Simulation summary

Formula  Symmetry  System  Functional  Remark  Result  expt.
InS  P6̄m2, #187  -  PBE+D4  doubtful: it includes the strain energy of another functional's geometry  heat of formation -0.6 eV/atom  InS (Pnnm): formation enthalpy = -138.1 kJ/mol (298.15 K)
ordered Ge₀.₅Si₀.₅O₂  C222₁, #20  (110) face, 10.2 Å film  PET-OMat-S (machine-learned potential)  -  surface energy γ 1.1 J/m2  -
AuIn4  C2/m  (100) surface, 6.0 Å film  AM05  doubtful: it includes the strain energy of another functional's geometry  surface energy γ 0.5 J/m2  -
Ca₂SrPBi  P4/mmm, #123  (110) face, 6.1 Å film  PBE  -  E_vac − E_CBM 3.3 eV  -
CoAuGe₂  Pmn2₁, #31  (100) face, 3.6 Å film  PBE  -  surface energy γ 0.8 J/m2  -
MgZnGa₄O₈  F4̄3m, #216  point defect Zn_Ga[0], 28-atom cell  LDA  -  net μ_spin per cell 1 Bohr magnetons; maximum local spin moment 0.146 Bohr magnetons  -
TiNbAlC  P3̄m1, #164  point defect Cᵢ[0], 32-atom cell, from the pure elements  SevenNet-0 (machine-learned potential)  -  formation energy E_f 1.0 eV  -
ordered Ta₀.₅Nb₀.₅N  Imm2, #44  point defect V_Nb[0], 36-atom cell  PBEsol  -  mean radial displacement of the defect's first coordination shell (positive outward) 0.100 Å; maximum host-atom displacement 0.108 Å  -
SrTiO₃  P4mm, #99  -  PET-MAD-S 1.6+D3(BJ) (machine-learned potential)  -  average volume per atom 12 Å3/atom  SrTiO3 (Pm-3m): volume = 11.91 Å³/atom (diffraction)
ordered Sc₀.₅Ga₀.₅N  P3m1, #156  -  PBEsol  -  calculated band gap 2.2 eV  -
BiSbSeTe₂  C2/m, #12  2D sheet, 2 layers  PBE+D3(BJ)  -  ionization potential 4.9 eV  -
TiPdSi₂  Pmn2₁, #31  (010) face, 11.4 Å film  PBE  -  calculated band gap 0.0 eV  -
WAl₄  I4/m, #87  point defect Ta_W, 1 in 5  PBE  -  density of electronic states g(E) within roughly 0.4 eV on either side of the Fermi level 0.465 states/eV per atom  -
BiSbTe₃  P2/m, #10  2D sheet, 1 layer  LDA  -  ionization potential 5.2 eV  -
In₃P₂As  P3m1, #156  (112̄0) face, 6.3 Å film  PBEsol  -  ionization potential 5.1 eV  -
SrAg₂AlSb  I4mm, #107  (100) face, 4.4 Å film  LDA  -  WF 4.1 eV  -